Task: estimate the r²SCAN+rVV10 result for orthorhombic Os2Sn3Ti3O16 (Pmm2).
Answer: magnetization M 0.00 μB per atom

Task: estimate the HSE06 result for rhombohedral AgLaO2 (R-3m).
Answer: ΔEf -2.27 eV atom⁻¹

Q: What does GLLB-SC give for chalcopyrite CdSiP2?
A: The computed ΔEg (smallest vertical gap minus band gap, GLLB-SC) is 0.00 eV.

Task: estimate the r²SCAN result for orthorhombic In2RhCa (Cmcm).
Answer: volume per atom 22.2 Å³ per atom

Q: What does r²SCAN+rVV10 give for Sr5Pt9P7 (P-6)?
A: The ΔEf is -0.92 eV atom⁻¹.

Task: estimate the PBEsol result for cubic Bi4Ge3O12 (I-43d).
Answer: volume per atom 15.2 Å³ per atom
Experiment gives it a volume of 15.22 Å³/atom (diffraction).

Task: estimate the r²SCAN+rVV10 result for the (010) face of orthorhombic VRb2Se3 (Fmmm).
Answer: surface formation energy 0.18 J/m2

Task: estimate the r²SCAN+rVV10 result for monoclinic GaPO4 (P21/c) (spin-restricted).
Answer: volume per atom 12.8 Å³ per atom
When GaPO4 (P3121) is measured, the volume is 12.60 Å³/atom (173 K, diffraction).

Task: estimate the the study of adsorption in HSE06 (starting from r²SCAN+rVV10's structures) result for the (010) face of orthorhombic RhSbS (Pca21) (slab: large).
Answer: CO adsorption energy (HSE06) -1.31 eV

Task: estimate the r²SCAN result for orthorhombic NbTiHfC3 (Imm2).
Answer: ΔEf -0.91 eV atom⁻¹

Task: estimate the r²SCAN result for the (11-1) face of monoclinic CdMgSrP2 (P21/m).
Answer: ionisation energy 3.97 eV

Q: What does r²SCAN give for the (211) face of cubic Nb2InSrO6 (Fm-3m)?
A: The work function Φ is 3.55 eV.